First-principles data

CuO2 (Pnnm) was studied in r2SCAN+rVV10, where its atomic volume equals 9.1 Å³ per atom. In the lab, CuO2 (Fmmm) shows a volume of 18.93 Å³/atom (diffraction). As4FeNiO8 (P-4b2, #117) was studied in r2SCAN+U, where its net magnetic moment μ equals 0.00 μ_B/atom. Within r2SCAN, InLaN2 (R-3m, #166) is found to have a shear modulus of 47 GPa and an E of 128 GPa. CaAuSb (P63/mmc) was studied in r2SCAN, where its atomic volume equals 25.6 Å³ per atom. In experiments on it, the volume is 23.85 Å³/atom (diffraction). Co4SiP3 (Pm) was studied in r2SCAN, where its atomic volume equals 11.3 Å³ per atom. MoO4Pt (I-4, #82) was studied in r2SCAN+U, where its ΔHf equals -1.37 eV atom⁻¹. Al12K3N10O4 (I-4m2, #119) was studied in r2SCAN+rVV10, where its net magnetic moment μ equals 0.00 μ_B/atom. a (10-10)-oriented I6Li2Pa surface (P-31c, #163) (slab: large) was studied in the study of adsorption in HSE06+D4 (starting from r2SCAN+rVV10's structures), where its CO adsorption energy (HSE06+D4) equals -0.37 eV.